Calculated properties

Calculations on TiO$_2$-II with r²SCAN yield a cell volume per atom of 10.3 Å3/atom. Experimentally, TiO2 (P42/mnm) has a volume of 10.41 Å³/atom (diffraction).

With LDA, we obtain for WTiO$_4$ [P$\bar{4}$2$_1$m] a cell volume per atom of 10.6 Å3/atom.

Calculations on InAlSb$_2$ [P$\bar{4}$m2] with r²SCAN yield a cell volume per atom of 32.2 Å3/atom.

Calculations on HgCd$_3$STe$_3$ [R3m] with Stillinger-Weber (force field) yield a cell volume per atom of 31.5 Å3/atom.

With PBE, we obtain for Ru$_2$Sb$_2$TeS [P2$_1$] a cell volume per atom of 20.8 Å3/atom.

Calculations on AlGa3P4 [P-43m] with SCAN yield a cell volume per atom of 20.5 Å3/atom.

Calculations on Al$_4$NiCoRh$_2$ [P4/mmm] with PET-OMat-S (machine-learned potential) yield a cell volume per atom of 12.8 Å3/atom.

Calculations on alpha-quartz BeF$_2$ with r²SCAN yield a cell volume per atom of 10.8 Å3/atom. Experimentally, it has a volume of 11.21 Å³/atom (100 K, diffraction).

With PBEsol, we obtain for Al$_2$Ni [P$\bar{3}$m1] a cell volume per atom of 13.5 Å3/atom.

With PBE+D3, we obtain for hcp Cd [P6$_3$/mmc] a cell volume per atom of 22.2 Å3/atom. As measured, Cd (P63/mmc) has a volume of 21.59 Å³/atom (diffraction).

Calculations on SnMg$_3$Si$_2$N$_6$ [P31m] with PBE yield a cell volume per atom of 12.0 Å3/atom.

Calculations on omega-phase Ti with r²SCAN yield a cell volume per atom of 17.0 Å3/atom. In experiments on Ti (P63/mmc), the volume is 17.64 Å³/atom (diffraction).

Calculations on ZrHfS$_4$ [P2/m] with SevenNet-l3i5+D3(BJ) (machine-learned potential) yield a cell volume per atom of 21.9 Å3/atom.

With r2SCAN+D3(BJ), we obtain for ZnTiO3 [C2/m] a cell volume per atom of 11.1 Å3/atom.

Calculations on Sn$_2$SiGeO$_8$ [C2] with PBE+D3(BJ) yield a cell volume per atom of 15.5 Å3/atom.

Calculations on In$_4$AlAs$_3$Sb$_2$ [Cm] with PBEsol yield a cell volume per atom of 29.4 Å3/atom.